DFT-HSE06 gives alpha-Ti<sub>4</sub>Bi<sub>2</sub>O<sub>11</sub> (carriers: electrons) a smallest HSE06 direct gap between the first and second conduction bands near the band edge of 0.00 eV and a minimum direct CB1–CB2 splitting near the CBM (HSE06, up to 5 eV) of 0.00 eV.
DFT-HSE06 predicts that Sr4Zr3O10 (Pbca) has a calculated band gap E<sub>g</sub> of 5.30 eV.
DFT-r2SCAN predicts that AlAgSc<sub>4</sub>Si<sub>4</sub> (P4/m) has a magnetization M of 0.00 μ_B/atom.
DFT-r2SCAN predicts that Ga<sub>2</sub>Mg<sub>6</sub>Sr (P4/mmm) has a magnetization M of 0.00 μ_B/atom.
r2SCAN+rVV10 gives Mn<sub>3</sub>Si<sub>2</sub>Se<sub>6</sub> (P-31c) a ΔH<sub>f</sub> of -0.71 eV atom⁻¹.
an optimally tuned hybrid (PBE-based) predicts that Zn2Si2As3P (C2) has a tuned short-range Hartree–Fock exchange fraction of 26.0 % and a quadratic spread of the Wannier function used to tune the functional of 3.34 Å².
DFT-r2SCAN predicts that the (010) surface of Hf10Ga3Sb3 (Fmm2) has a surface energy σ of 1.74 J/m².
DFT-r2SCAN gives the (101) surface of YIrSi3 (I4mm) a surface energy σ of 1.37 J/m².
r2SCANh gives Rh<sub>2</sub>BaB<sub>2</sub> (I4/mmm) a mean atomic volume of 17.4 Å^3/atom. When it is measured, the volume is 17.24 Å³/atom (diffraction).
DFT-r2SCAN gives MgTi3N4 (Cmmm) a bulk modulus of 261 GPa.
HSE06+D3 gives CdErCsTe<sub>3</sub> (Cmcm) (remark: 4f moments left out) a magnetization M of 0.00 μ_B/atom.
DFT-HSE06 predicts that HfZn<sub>2</sub>O<sub>4</sub> (P4<sub>1</sub>22) has a ΔH<sub>f</sub> of -2.37 eV atom⁻¹.
DFT-r2SCAN predicts that Au<sub>2</sub>Pd<sub>5</sub>Ta (I4/mmm) has a ΔH<sub>f</sub> of -0.34 eV atom⁻¹.
HSE06+D3 predicts that Nd<sub>2</sub>TeS<sub>2</sub> (P-3m1) (remark: 4f moments left out) has a magnetization M of 0.00 μ_B/atom.
r2SCAN+rVV10 gives a Ti<sub>3</sub>Ge(110) slab (I-4) an electron work function of 3.81 eV.
DFT-r2SCAN predicts that TiZr<sub>2</sub>N<sub>2</sub> (C2/m) has a mean atomic volume of 13.5 Å^3/atom.
r2SCAN+rVV10 gives FeSb<sub>2</sub>Se<sub>4</sub> (C2/m) a sliding energy barrier of 4.04 meV/Å² and an energy barrier for interlayer sliding at the more resistant gap if two exist of 4.04 meV/Å².
r2SCAN+rVV10 predicts that In<sub>3</sub>BiTe<sub>4</sub> (I4/mmm) has a crystallographic density D<sub>x</sub> of 7.13 g/cm³, an energy relative to competing phases of 65 meV/atom, a cohesive energy of the solid of 2.88 eV atom⁻¹ and a density of states at the Fermi level of 0.59 per eV per atom.
DFT-r2SCAN predicts that Ta<sub>32</sub>CaBa<sub>7</sub>O<sub>88</sub> (P312) has a crystallographic density D<sub>x</sub> of 7.95 g/cm³, an energy relative to competing phases of 11 meV/atom and a cohesive energy of the solid of 7.26 eV atom⁻¹.
HSE06, on the structure from r2SCAN predicts that GdTaO4 (I41/a) has an optical dielectric constant of 4.08.
r2SCAN+rVV10 gives AsN (P2<sub>1</sub>3) a mean atomic volume of 13.6 Å^3/atom.
DFT-r2SCAN gives BaNi<sub>2</sub>As<sub>2</sub>O<sub>8</sub> (R-3) a crystallographic density D<sub>x</sub> of 5.28 g/cm³, an energy relative to competing phases of -30 meV/atom and a cohesive energy of the solid of 4.81 eV atom⁻¹.
HSEsol predicts that SnIn<sub>2</sub>CdAs<sub>4</sub> (I-42m) has a calculated band gap E<sub>g</sub> of 0.33 eV.
DFT-r2SCAN gives PtCoTi (I4mm) a mean atomic volume of 14.2 Å^3/atom.
DFT-HSE06 gives ZnAlON (Pca21) a calculated band gap E<sub>g</sub> of 3.71 eV.
DFT-HSE06 gives In<sub>2</sub>Cd<sub>3</sub>Te<sub>6</sub> (R3) a calculated band gap E<sub>g</sub> of 1.42 eV. Measurements on In2Cd3Te6 (phase not stated) find a band gap of 1.16 eV (single crystal).
r2SCAN+rVV10 gives HfAgCsSe<sub>3</sub> (Cmcm) a magnetization M of 0.00 μ_B/atom.
r2SCAN+U+rVV10 gives a CoCuO<sub>2</sub>(10-12) slab (P6<sub>3</sub>/mmc) (nonmagnetic calculation) a surface energy σ of 2.36 J/m².
DFT-r2SCAN gives LiTa2N3 (Immm) a magnetization M of 0.00 μ_B/atom.
DFT-r2SCAN gives Sc2Co21B6 (Fm-3m) an elongation of the equilibrium morphology of 1, a flatness of the minimum-surface-energy crystal shape of 1, an average surface energy of the equilibrium crystal shape of 2.45 J/m², a formation energy of a 5 nm nanoparticle of -0.001 eV atom⁻¹, a Wulff shape sphericity Ψ of 0.98 and an area fraction of {100} facets in the Wulff shape of 16 %.
DFT-r2SCAN gives an AlSc<sub>3</sub>O(110) slab (Pm-3m) an electron work function of 2.82 eV.
DFT-HSE06 gives Sc4Ga2O (I4/mmm) a calculated band gap E<sub>g</sub> of 0.00 eV.